When Be₅STe₄ (space group R3m) (biaxial ε∥ = +2%, (101̄0) plane) is calculated with HSEsol, the calculated smallest direct gap is 2.478 eV. When HP3-SiS₂ (biaxial ε∥ = +1.6%, (110) plane) is calculated with PBEsol, the lowest optical phonon at the zone centre (negative if imaginary) is 109.5 cm⁻¹, the mean lattice thermal conductivity at 300 K is 10.53 W/(m K), the lattice thermal conductivity across the c axis at 300 K is 9.393 W/(m K), the lattice thermal conductivity along the c axis at 300 K is 12.80 W/(m K) and the mean lattice thermal conductivity at 300 K with a single isotope of each element is 10.69 W/(m K). We ran v2-sregTM on Mn3FeAl4 (space group P4/mmm) (-1.5% biaxial strain in the (110) plane) and found that its density of states within about 0.2 eV of the Fermi level is 0.568 states/eV per atom, its spin polarisation near the Fermi level is -59.50 % and its largest spin moment on one atom is 2.050 μB. We ran PBEsol on SrZrPd₂ (space group P4/mmm) (-1.5% equibiaxial strain in (001), other strain components zero) (remark: doubtful) and found that its mean Fermi velocity is 4.109 10⁵ m/s. We ran r²SCAN+D3(BJ) on HfSnTe₄ (space group P1̄) and found that its volume is 32.6 Å³/atom. When MgLa₂O₄ (space group Imma) (at the lattice parameters of MgY₂O₄) is calculated with BEEF-vdW, the calculated smallest direct gap is 2.458 eV. When TiSn₂ (space group I4/mmm) is calculated with PET-OMAD-S (machine-learned potential), the formation energy is -0.20 eV/atom. When AlPO₄ (space group P2₁) is calculated with HSE06, the calculated smallest direct gap is 7.362 eV. When 4H-ZnS (space group P6₃mc) (7.5 GPa) is calculated with HSE06, the calculated smallest direct gap is 3.683 eV. When ZnS (4H, P63mc) at ambient pressure is measured, the band gap is 3.85 eV. We ran r2SCAN on Zr₂TiNi (space group P4mm) and found that its resistivity times mean free path, ρλ (in the basal plane) is 11.09 10⁻¹⁶ Ω m² and its resistivity times mean free path, ρλ (along c) is 15.49 10⁻¹⁶ Ω m². When Ba₂VO₄ (space group I4/mmm) is calculated with HSE06, the calculated band gap is 2.16 eV. We ran PBEsol on CdHg₃Se₂Te₂ (space group Cmm2) and found that its volume is 31.5 Å³/atom. We ran HSE06 on PtAg₃ (space group Pm3̄m) (8 GPa) and found that its lowest optical phonon at the zone centre (negative if imaginary) is 124.9 cm⁻¹. We ran r2SCAN on RbLiZrF₆ (space group P312) (at the lattice parameters of RbLiTiF₆) and found that its lowest optical phonon at the zone centre (negative if imaginary) is 72.94 cm⁻¹, its mean electronic relative permittivity is 2.017, its long-wavelength refractive index (mean over directions) is 1.420 and its birefringence (extraordinary less ordinary index) is -0.015. When Cd4HgS3Te2 (space group R3m) (+6.75% shear strain between [11-20] and [1-100]) is calculated with HSE06, the calculated smallest direct gap is 0.176 eV, the energy relative to the unstrained cell is 8.535 meV/atom and the shear stress is 1.352 GPa. We ran r2SCAN on InSe (space group Pnnm) and found that its lowest optical phonon at the zone centre (negative if imaginary) is 36.33 cm⁻¹, its mean electronic relative permittivity is 9.733 and its long-wavelength refractive index (mean over directions) is 3.120. Measurements on InSe (phase not stated) find an electronic permittivity of 4.9 (along c). When ZnIr₂S₄ (space group Fd3̄m) is calculated with PBEsol, the bulk modulus is 120 GPa. When NiTeSe (space group Pmn2₁) is calculated with r2SCAN, the density is 7.248 g/cm³, the mean distance to the nearest neighbour is 2.512 Å, the lattice constant a is 3.791 Å, the lattice constant b is 5.136 Å, the lattice constant c is 6.243 Å and the mean distance from the Ni site to its 6 nearest neighbours is 2.541 Å. When NiTeSe (kitkaite, P-3m1) is measured, the density is 7.19 g/cm³ (from lattice constants, X-ray). We ran SG4 on SnPb₃ (space group P4̄m2) and found that its density of states within about 0.4 eV of the Fermi level is 0.257 states/eV per atom and its energy of mixing from Sn and Pb in the Fd-3m structure is 19.44 meV/atom. When YAlO3 (space group R-3c) is calculated with r2SCAN (remark: without LO-TO splitting), the highest zone-center phonon frequency is 780 cm-1. When B5NAs4 (space group Imm2) is calculated with r2SCAN, the formation energy is -0.03 eV/atom. When Ir₄Ga₃Al (space group P4/mmm) is calculated with PET-OMat-S (machine-learned potential), the volume is 14.2 Å³/atom. We ran HSE06 on LiLaCoCu (space group C2) and found that its calculated band gap is 0.00 eV. When AlGeO3 (space group P-31m) is calculated with PBEsol, the elastic constant C13 is 66.10 GPa, the elastic constant C33 is 197.2 GPa, the elastic constant C44 is 43.72 GPa, the Poisson's ratio (Hill average) is 0.278, the longitudinal speed of sound in a polycrystal is 7.423 km/s and the transverse speed of sound in a polycrystal is 4.120 km/s. We ran PET-OMAD-S (machine-learned potential) on YAgAu₂ (space group P4/mmm) and found that its volume is 19.6 Å³/atom. We ran SevenNet-0 (machine-learned potential) on Mg2BiSbO6 (space group R-3) and found that its elastic constant C44 is 65.62 GPa, its Poisson's ratio (Hill average) is 0.284, its longitudinal speed of sound in a polycrystal is 6.116 km/s, its transverse speed of sound in a polycrystal is 3.360 km/s and its elastic Debye temperature is 474.2 K. We ran MACE-MPA-0 (machine-learned potential) on Y4Pb7Ge (space group Cm) and found that its shear modulus (Hill average) is 24.95 GPa, its Young's modulus (Hill average) is 64.47 GPa, its highest zone-centre vibration of the computed cell is 138.9 cm⁻¹, its energy of mixing from YGe2 and YPb2 in the Cmcm structure is 45.75 meV/atom, its Poisson's ratio (Hill average) is 0.292 and its longitudinal speed of sound in a polycrystal is 3.037 km/s. When SrCaNBr (space group P2/m) is calculated with LDA, the mean electronic relative permittivity is 5.166 and the long-wavelength refractive index (mean over directions) is 2.273. When ZrNi₂Si₂ (space group I4/mmm) (biaxial ε∥ = -1.2%, (001) plane) is calculated with HSE06, the volume is 13.3 Å³/atom. In the lab, unstrained ZrNi2Si2 (I4/mmm) shows a volume of 13.61 Å³/atom (diffraction). We ran r2SCAN on Sc₂CrAuC (space group P4/mmm) (4 GPa) and found that its net magnetic moment is 0.50 μB/atom. We ran HSE06 on HfWNb₂C₄ (space group Pmmm) and found that its density of states within about 0.2 eV of the Fermi level is 0.252 states/eV per atom. We ran HSE06 on TaMo₃ (space group Immm) (shear strain of +1.5% between the [010] and [001] directions) and found that its calculated band gap is 0.00 eV.